| compound | space group | case | functional | remark | result | lab value |
|---|---|---|---|---|---|---|
| NbMoAl10 | R-3 | neutral Al-on-Mo antisite, 48-atom cell | DFT (PBEsol) | - | D(E) averaged from about 0.4 eV below to about 0.4 eV above E_F 0.281 states/eV per atom | - |
| cesium tetrachloromercurate | No. 4 | - | r2SCAN meta-GGA | doubtful: it includes the strain energy of another functional's geometry | formation energy -1.64 eV per atom | - |
| 3R-MoS2 | R3m | sheet, 2 layers | PBE+D3(BJ) | doubtful | E_vac − E_CBM 4.15 eV | MoS2 (P63/mmc): electron affinity 4 eV |
| NbWMo intermetallic | No. 42 | (010) surface, 11.4 Å film | PET-OMat-S (machine-learned potential) | - | surface energy σ 2.74 J/m^2 | - |
| lanthanum copper silicide LaCu2Si2 | No. 139 | As at the Si position (As_Si), 1 in 10 | DFT (PBE) | - | substitution energy -0.34 eV | - |
| r-boron nitride | No. 160 | atomically thin sheet, 3 layers | rev-vdW-DF2 | - | mean nearest-neighbour distance 1.450 Å; separation of the outermost nuclei along the surface normal 6.580 Å; mean interlayer distance 3.289 Å | - |
| molybdenum chromium nitride Mo3CrN4 | No. 164 | In at the Cr position (In_Cr), 1 in 4 | DFT (PBEsol) | - | D(E) averaged from about 0.4 eV below to about 0.4 eV above E_F 0.503 states/eV per atom; near-E_F spin polarization 6.46 %; net magnetic moment of the simulation cell (spin only) 3.39 μ_B; largest local magnetic moment (spin contribution) 1.079 μ_B | - |
| CoPtNi intermetallic | No. 156 | (11-20) surface, 6.6 Å film | DFT (PBEsol) | - | D(E) averaged from about 0.2 eV below to about 0.2 eV above E_F 1.216 states/eV per atom; near-E_F spin polarization -60.36 %; largest local magnetic moment (spin contribution) 1.974 μ_B | - |
| zirconium platinum silicide ZrPtSi | No. 62 | (001) surface, 7.6 Å film | DFT (PBE) | - | surface energy σ 2.26 J/m^2 | - |
| FeB-type hafnium monosilicide | - | neutral Si on the Hf site (Si_Hf), 32-atom cell | AM05 | - | D(E) averaged from about 0.4 eV below to about 0.4 eV above E_F 0.351 states/eV per atom | - |
| CdSnO3 | Pnma | (001) surface, 11.1 Å film | PET-MAD-S 1.6 (machine-learned potential) | - | surface energy σ 1.38 J/m^2 | - |
| Ni3Sn-type ZrNi3 | - | - | r2SCAN+SOC | - | D(E) averaged from about 0.4 eV below to about 0.4 eV above E_F 0.335 states/eV per atom | - |
| VSSe | No. 186 | - | PBE+D3(BJ) | - | D(E) averaged from about 0.2 eV below to about 0.2 eV above E_F 0.406 states/eV per atom; near-E_F spin polarization -35.33 %; largest local magnetic moment (spin contribution) 0.736 μ_B | - |
| FeB-type lanthanum monosilicide(010) surface | No. 62 | 7.9 Å film | DFT (PBEsol) | - | electron work function 2.95 eV | - |
| 6H-SiC | P63mc | Al substituting for Si (site 2 of 3), 1 in 24 | MACE-MPA-0+D3(BJ) (machine-learned potential) | - | substitution energy 0.80 eV | - |
| Bi2Sb4Se6Te3 | No. 12 | atomically thin sheet, 2 layers | r2SCAN meta-GGA | - | E_vac − E_CBM 4.66 eV | - |
| half-Heusler HfNiSn | F-43m | - | r2SCAN meta-GGA | - | unit-cell parameter a 6.069 Å; ρ 10.57 g/cc; mean nearest-neighbour distance 2.628 Å; shortest interatomic distance 2.628 Å | a = 6.091 Å (powder XRD), density 10.5 g/cm³ (AgAsMg type, powder, X-ray density) |
| scandium indium yttrium nitride Sc3In3Y2N8 | No. 6 | - | r2SCAN meta-GGA | - | alloy formation enthalpy from the P21/m parent compounds Sc3YN4 and In3YN4 33.95 meV/atom | - |
| indium gallium aluminum arsenide In2GaAlAs4 | No. 8 | (010) surface, 6.3 Å film | MS2 | doubtful: it includes the strain energy of another functional's geometry | surface energy σ 0.69 J/m^2 | - |
| hexagonal gallium nitride(10-10) surface | - | 5.6 Å film | r2SCAN+rVV10 | - | E_vac − E_CBM 3.88 eV | electron affinity 4.06 eV ((10-10) face, scanning tunnelling spectroscopy in vacuum) |
| ordered GaSb0.25As0.75 | No. 156 | neutral Ga vacancy (V_Ga) (site 4 of 4), 32-atom cell | r2SCANh | - | theoretical gap between the highest occupied and lowest unoccupied levels 0.000 eV | - |
| indium gallium aluminum nitride InGaAl2N4 | No. 156 | (11-20) surface, 4.8 Å film | DFT (PBE) | - | ionization potential (IP) 5.34 eV | - |
| Al4TeSeS2 | No. 156 | - | PBE+D3(BJ) | - | theoretical width of the largest electronic gap close to E_F 0.316 eV; theoretical gap between the highest occupied and lowest unoccupied levels 0.316 eV | - |
| zirconium tantalum selenide Zr3TaSe8 | No. 10 | atomically thin sheet, 2 layers | PBE+D3(BJ) | - | mean nearest-neighbour distance 2.642 Å; separation of the outermost nuclei along the surface normal 9.368 Å; mean interlayer distance 6.069 Å | - |
| NbWCo4 intermetallic | No. 216 | - | DFT (PBEsol) | - | unit-cell parameter a 6.600 Å | - |
| H3OCl | - | S at the O position (S_O) in a sheet, 1 in 4 | DFT (PBE) | doubtful | E_vac − E_CBM 2.09 eV | - |
| Li4NaAg3S4 | P-43m | - | SevenNet-0 (machine-learned potential) | - | formation energy -0.79 eV per atom | - |
| tantalum disulfide | No. 166 | atomically thin sheet, 1 layer | r2SCAN+rVV10 | - | D(E) averaged from about 0.2 eV below to about 0.2 eV above E_F 0.491 states/eV per atom | - |
| Sn3Ge2SiN8 | No. 44 | Ga at the Ge position (Ga_Ge), 1 in 4 | DFT (PBEsol) | doubtful | net magnetic moment of the simulation cell (spin only) 0.331 μ_B; largest local magnetic moment (spin contribution) 0.068 μ_B | - |
| scandium indium copper oxide ScIn2Cu3O6 | No. 12 | - | MACE-MPA-0+D3(BJ) (machine-learned potential) | - | v_t (polycrystal) 2.417 km s⁻¹; Debye characteristic temperature from elastic data 339.5 K | - |
| ScRu intermetallic | - | (110) thin film, about 9 Å thick, with Ti for the outermost Sc | DFT (PBE) | - | mean nearest-neighbour distance 2.611 Å; separation of the outermost nuclei along the surface normal 6.563 Å; shortest interatomic distance between a substituted site and the remainder of the film 2.536 Å | - |
| KBBF (KBe2BO3F2) | R32 | neutral K vacancy, 36-atom cell | DFT (PBE) | - | mean outward NN displacement Δr around the defect 0.177 Å; maximum host-atom displacement 0.191 Å | - |